Calculated properties

| Formula | Symmetry | Case | Theory | Result | expt. |
|---|---|---|---|---|---|
| Ti₄VN₄ | #87 | - | DFT (r2SCAN) | shear modulus 155 GPa; Young's modulus 378 GPa | - |
| Fe₃Pt | #225 | - | DFT (PBEsol) | mean spin polarisation of a current that phonons alone scatter 92 %; largest spin polarisation along any direction of a current that phonons alone scatter 92 %; size of the mean spin polarisation of a current that phonons alone scatter 92 %; phonon-limited resistivity at 300 K along the best direction 3.67 μΩ cm | - |
| dipotassium sulfite | #164 | - | DFT (r2SCAN) | energy of formation -1.9 eV/atom | formation enthalpy = -266.9 kcal/mol (298 K) |
| Ba₂ZnSb₂ | #72 | - | hybrid DFT (HSE06) | volume 36 Å³/atom | volume = 35.37 Å³/atom (200 K, diffraction) |
| Cu₃NbTe₂Se₂ | #35 | - | AMSET without the carriers' screening of phonons (r2SCAN's bands fitted to HSE06's, with spin-orbit coupling) | share of polar phonons in the pure crystal's scattering of holes at 900 K 92 %; ratio of the best axis's peak power factor with holes at 900 K by AMSET to the worst axis's at that doping 1.7; peak power factor with holes at 900 K by AMSET along the best axis 30.8 μW/(cm K²); conductivity with 10¹⁹ holes per cm³ at 900 K by AMSET 99 S/cm; mobility with 10¹⁹ holes per cm³ at 900 K by AMSET 62 cm²/(V s) | - |
| Ta₃Mo | #225 | - | DFT (r2SCAN) | density 15.35 g/cm³; energy above competing phases 57 meV/atom; cohesive energy 7.39 eV/atom; states at Fermi level 1.01 per eV per atom | - |
| Pd₈GaGe₂ | #12 | - | linear response in r2SCAN | electron-phonon coupling λ in r2SCAN 0.49 | - |
| ferrous dithionate | #2 | - | r2SCAN+U | largest atomic moment 3.47 μB; magnetisation 0.00 T; lead of parallel spins over the best other order -4 meV per magnetic atom | - |
| MgZn₄Se₅ | #156 | - | derived from AMSET without the carriers' screening of phonons (r2SCAN's bands fitted to HSE06's, with spin-orbit coupling), and from the phonons' Boltzmann equation (r2SCAN) | peak figure of merit with electrons at 900 K for the lattice scaled from 300 K 0.098 | - |
| Mg₃MnTe₄ | #215 | temperature: 300, grain: 50 | Boltzmann equation in r2SCAN | mean width of the phonons, as a share of their frequency, at 300 K by the Boltzmann equation in r2SCAN 0.97 %; share of the lattice thermal conductivity that is tunnelling between modes at 300 K by the Boltzmann equation in r2SCAN 1.33 % | - |
| (112̄6)-oriented FeV₃(PO₄)₆ surface | #146 | - | r2SCAN+U | surface energy 1.0 J/m2 | - |
| Y3GaS6 | Cmc21 | - | DFT (r2SCAN) | electronic permittivity by r2SCAN 5.98 | - |